Simulation summary

GGA-PBE run on zinc-blende AlAs in F-43m finished: static relative permittivity = 12 [observed: static permittivity 10.06 (zincblende)]
GGA-PBEsol run on CsNaMnF6 in F-43m, cubic (remark: doubtful) finished: effective mass of electrons = 8.62 m₀
GGA-PBE run on PtAg in P-6m2, hexagonal, ε = +2.25% along [0001], all other strain components zero finished: DOS near EF (about ±0.2 eV) = 0.393 states/eV per atom, Fermi-surface average of vF = 8.814 10⁵ m/s
GGA-PBE run on AlB2-type HfB2 in P6/mmm, at 16 GPa finished: lowest zone-center optical phonon frequency (negative if imaginary) = 473.4 cm⁻¹
GGA-PBE run on CsPbCl3 (cesium lead chloride) in Pm-3m, cubic, in the CsPbBr3 lattice finished: lowest zone-center optical phonon frequency (negative if imaginary) = -83.37 cm⁻¹
GGA-PBEsol run on Li2TaNbO6 in R-3, +2.4% biaxial strain in the (0001) plane finished: volume per atom = 11 Å³ per atom
RPBE run on CuIr3Ni2 in P3m1, trigonal finished: volume per atom = 13 Å³ per atom
GGA-PBE run on HfZrSnO6 in P3m1, trigonal finished: effective mass of electrons = 0.69 m₀
PBEsol+D3 run on MgCd2Zn3O6 in C222, orthorhombic, biaxial ε∥ = -0.5%, (010) plane finished: effective mass of electrons = 0.12 m₀
GGA-PBE run on Zn2Si in Fd-3m, cubic finished: DOS near EF (about ±0.2 eV) = 0.378 states/eV per atom
GFN1-xTB (tight binding) run on zinc-blende gallium arsenide finished: volume per atom = 24 Å³ per atom [observed: volume 22.59 Å³/atom (diffraction)]
GGA-PBE run on NbTaSi2 in Amm2, orthorhombic finished: crystal density = 8.522 g cm⁻³, mean nearest-neighbour distance = 2.663 Å, unit-cell parameter a = 7.993 Å, unit cell dimension b = 3.260 Å, lattice parameter c = 4.935 Å, mean Nb-site bond distance (CN = 12) = 2.863 Å
GGA-PBEsol run on Nb2Se5 in I4/mmm, tetragonal finished: ΔEf = -0.2 eV per atom
GGA-PBEsol run on TiPt3Si4 in Pm, monoclinic, biaxial ε∥ = -0.75%, (001) plane finished: energy relative to the unstrained structure = 1.360 meV/atom, mean in-plane stress σ∥ (positive = tensile) = -1.887 GPa
GGA-PBEsol run on alpha-W2C in P-3m1, -0.8% biaxial strain in the (0001) plane finished: volume per atom = 12 Å³ per atom
r²SCAN run on Nb2CoNi in Pmmm, orthorhombic (remark: doubtful: it includes the strain energy of another functional's geometry) finished: ΔEf = 0.0 eV per atom